PBE+D3(BJ) predicts that 1T-HfSe₂ (P-3m1) (+1% biaxial strain in the (0001) plane) has a perpendicular strain ε⊥ along the (0001) normal of -0.400 %.
DFT (PBEsol) gives zinc-blende ZnS (F-43m) (+1.5% uniaxial strain along [111]) an average volume per atom of 19.4 Å3/atom. Measurements on unstrained ZnS (F-43m) find a volume of 20.51 Å³/atom (diffraction).
MACE-MPA-0 (machine-learned potential) gives Ga1 Lu3 N4 (Pm-3m) an average volume per atom of 12.6 Å3/atom.
GW (G0W0@PBE) gives Mg1 O3 Zn2 (I-4m2) a calculated direct band gap of 2.968 eV. When Mg1 O3 Zn2 (alloy, P63mc) is measured, the band gap is 3.99 eV (film, optical transmission).
DFT-LDA gives h-ScN (P6₃/mmc) a calculated VBM–CBM gap of 0.30 eV. Experiment gives ScN (Fm-3m) a band gap of 0.9 eV.
PW91 gives HfTiGe2 (Cmmm) an electronic density of states near the Fermi level (within about 0.2 eV) of 0.444 states/eV per atom.
DFT (PBEsol) gives NbVWS8 (Cm) a density of 3.298 g/cc, a ⟨dNN⟩ of 2.189 Å, a unit-cell parameter a of 22.51 Å, a unit-cell edge length b of 4.470 Å, a c lattice constant of 5.847 Å and a β angle of the conventional unit cell of 90.26 °.
r2SCAN meta-GGA gives Co1 Ge1 Mn1 Ni1 (F-43m) an electronic density of states near the Fermi level (within about 0.2 eV) of 0.376 states/eV per atom, a ⟨vF⟩ of 4.903 10⁵ m/s, a spin polarization near the Fermi level of -11.41 % and a largest atomic spin magnetic moment of 3.536 Bohr magnetons.
DFT-LDA gives C1 Ge2 Sn1 Zr2 (P3m1) (remark: without LO-TO splitting) a highest Γ-point phonon frequency of 611 cm^-1.
r2SCAN meta-GGA predicts that Br2 Cl1 Cs1 Pb1 (P4/mmm) (+1.6% biaxial strain in the (100) plane) has a conduction-band effective mass of 0.25 mₑ.
DFT-LDA gives In1 Li1 (Pm-3m) an average volume per atom of 17.6 Å3/atom. In the lab, In1 Li1 (Fd-3m) shows a volume of 19.53 Å³/atom (diffraction).
DFT-LDA gives K2TaAsO6 (Fm-3m) a conduction-band effective mass of 0.35 mₑ.
optB86b-vdW predicts that Al7 Sn1 (P4/mmm) (remark: doubtful) has an electronic density of states near the Fermi level (within about 0.2 eV) of 0.393 states/eV per atom.
rVV10 gives O3 Pb1 Ti1 (Pm-3m) (at 5 GPa) a ν (Hill average) of 0.283, a speed of sound (longitudinal, polycrystalline) of 6.388 km s⁻¹, a transverse sound velocity vt of the polycrystalline aggregate of 3.515 km s⁻¹ and a Debye temperature ΘD from the average sound velocity of 505.9 K. Measurements on O3 Pb1 Ti1 (phase not stated) at ambient pressure find a Poisson's ratio of 0.2 (approximate, ceramic with O3 Pb1 Ti1 main phase). Measurements on O3 Pb1 Ti1 (P4mm) at ambient pressure find a Debye temperature of 337 K (polycrystal, calorimetric, specific heat).
PET-OMAD-S (machine-learned potential) gives Cd5SeTe4 (I4/mmm) a Hill-averaged shear modulus GH of 22.53 GPa, a Hill Young's modulus EH of 59.45 GPa, a C11 of 83.00 GPa, a C12 of 54.00 GPa, a C13 of 28.47 GPa and a C33 of 105.0 GPa.
WC predicts that a two-dimensional crystal of Co1 O2 has an electronic density of states near the Fermi level (within about 0.2 eV) of 0.667 states/eV per atom, a spin polarization near the Fermi level of -88.37 % and a largest atomic spin magnetic moment of 0.747 Bohr magnetons.
DFT (PBEsol) predicts that ordered Si₀.₇₅Ge₀.₂₅O₂ (Pmmm) (+1.5% uniaxial strain along [100]) has a conduction-band effective mass of 0.41 mₑ.
r2SCAN meta-GGA predicts that Ni3Ta2O8 (P-1) has a net spin moment of 0.46 μB/atom.
DFT-LDA predicts that Bi2SbS3 (P3m1) has a C44 of 35.00 GPa.
HSE06 hybrid DFT gives ordered Hg₀.₅Zn₀.₅Se (C2/m) a calculated VBM–CBM gap of 0.00 eV.
PET-OMat-S (machine-learned potential) gives Ti2GaAl (Pmm2) a formation energy of -0.44 eV/atom.
DFT (PBEsol) predicts that BaSrTi2O6 (Fm-3m) (-2.4% biaxial strain in the (001) plane) (remark: doubtful) has a hole effective mass (harmonic mean over directions) of 1.128 mₑ.
DFT (PBE) gives ordered Sn₀.₅Si₀.₅O₂ (P6₃mc) (remark: doubtful: it includes the strain energy of another functional's geometry) a formation energy of -1.93 eV/atom.
DFT (PBEsol) gives Ca1 Ga2 Se4 (I-4) a bulk modulus B of 29 GPa.
DFT (PBEsol) gives ordered Al₀.₅In₀.₅N (R3m) (+1% biaxial strain in the (0001) plane) a unit-cell parameter a of 3.334 Å, a c lattice constant of 16.31 Å, a density of 5.388 g/cc, a ⟨dNN⟩ of 1.958 Å, a shortest In nearest-neighbour distance of 2.106 Å and a longest In–neighbour distance in the first coordination sphere of 2.177 Å.
DFT-LDA gives Pb1 Si1 Ti2 (P-6m2) an electronic density of states near the Fermi level (within about 0.2 eV) of 0.583 states/eV per atom and a ⟨vF⟩ of 2.788 10⁵ m/s.
rev-vdW-DF2 gives Pb1 S1 Se1 Sn1 (Pm) (-3% biaxial strain in the (001) plane) a strain energy per atom of 14.31 meV atom⁻¹ and a mean in-plane stress (negative in compression) of -2.922 GPa.
PBE+D3(BJ) predicts that S2 Se2 Ta1 W1 (P-6m2) (at 2 GPa) has a calculated VBM–CBM gap of 0.00 eV.
SevenNet-0 (machine-learned potential) predicts that Sr2ZrNbO6 (P4/mmm) (at 2 GPa) has an average volume per atom of 14.1 Å3/atom.
DFT (PBE) predicts that Al1 Co1 Cu1 Ti1 (Pmmm) has an average volume per atom of 13.1 Å3/atom.
PBE+U gives B6 Ba2 Co1 O12 (R-3) a unit-cell parameter a of 7.128 Å and a c lattice constant of 17.04 Å. In experiments on it, a = 7.072, c = 16.738 Å (diffraction).
PBE+D3 gives AlN (F-43m) an ε(0) of 8.5. When AlN (F-43m) is measured, the static permittivity is 8.07 (film, from the ellipsometric dielectric function).